* CaFeIn in Imma, no. 74: r²SCAN (remark: the magnetic order is undecided) net magnetic moment μ 0.87 μB per atom
* Li4Y3SbF16 in P-4, no. 81: r²SCAN net magnetic moment μ 0.00 μB per atom
* Cr3ZnB in P4mm: r²SCAN (remark: the magnetic order is undecided) net magnetic moment μ 0.00 μB per atom
* ZnW2O5 in P3m1, no. 156: r²SCAN net magnetic moment μ 0.00 μB per atom
* Co2MnSi in P4/mmm, no. 123: r²SCAN net magnetic moment μ 1.25 μB per atom; vs measured: Co2MnSi (Heusler L2_1, Fm-3m): saturation moment per atom = 1.25 μB (low temperature magnetometry)
* Ca3NiSi6 in R3m, no. 160: r²SCAN net magnetic moment μ 0.00 μB per atom
* RhVS4 in P2/m: r2SCAN+rVV10 (remark: the magnetic order is undecided) net magnetic moment μ 0.18 μB per atom
* Ni3TiO5 in R-3m: r2SCAN+U (remark: the magnetic order is undecided) net magnetic moment μ 0.33 μB per atom
* InZr2SiN5 in Pnma, no. 62: r²SCAN net magnetic moment μ 0.00 μB per atom
* MoGe3P5 in P-3m1, no. 164: r2SCAN+rVV10 net magnetic moment μ 0.00 μB per atom
* Ba2NiAs2 in Cmcm, no. 63: r²SCAN net magnetic moment μ 0.00 μB per atom
* LiBeGe14Bi in F-43m: r²SCAN net magnetic moment μ 0.00 μB per atom
* InGaSe3 in R3m: r2SCAN+rVV10 net magnetic moment μ 0.00 μB per atom
* WRu3 in P-6m2, no. 187: r²SCAN net magnetic moment μ 0.00 μB per atom
* Be3BO4 in P-42m, no. 111: HSE06 net magnetic moment μ 0.00 μB per atom
* TiSn3Sb5 in Pm, no. 6: PBEsol net magnetic moment μ 0.00 μB per atom
* GaGe2Sb in Pmma: r2SCAN+rVV10 net magnetic moment μ 0.00 μB per atom
* Al3CO2 in P1, no. 1: r2SCAN+rVV10 net magnetic moment μ 0.00 μB per atom
* CaMgGe2 in Cmmm, no. 65: r²SCAN net magnetic moment μ 0.00 μB per atom
* BiFe3O6 in Pc, no. 7: r2SCAN+U+rVV10 net magnetic moment μ 0.00 μB per atom
* molybdenum trisulfide in P-1, no. 2: r²SCAN net magnetic moment μ 0.00 μB per atom
* TiV2S7 in P2_1/m, no. 11: r2SCAN+rVV10 (remark: the magnetic order is undecided) net magnetic moment μ 0.00 μB per atom
* CuZn2FeO4 in P-3m1, no. 164: HSE06 net magnetic moment μ 0.00 μB per atom
* Cu3O2(O2) in P-1, no. 2: r2SCAN+U net magnetic moment μ 0.00 μB per atom
* Ca3Ru in R-3m, no. 166: r²SCAN (remark: the magnetic order is undecided) net magnetic moment μ 0.04 μB per atom
* GaCrMoTe4 in P-1: r2SCAN+rVV10 net magnetic moment μ 0.00 μB per atom
* MoSbO4 in P-421m: HSE06 net magnetic moment μ 0.00 μB per atom
* CaSeO4 in Imma: r²SCAN net magnetic moment μ 0.00 μB per atom
* Co3Al4 in R-3m, no. 166: r²SCAN (remark: the magnetic order is undecided) net magnetic moment μ 0.00 μB per atom
* antiperovskite Fe3PdN: r²SCAN net magnetic moment μ 1.76 μB per atom
* Cu4V3O8 in R3, no. 146: r2SCAN+U (remark: the magnetic order is undecided) net magnetic moment μ 0.20 μB per atom
* Ta3O4N in P3c1, no. 158: r²SCAN net magnetic moment μ 0.00 μB per atom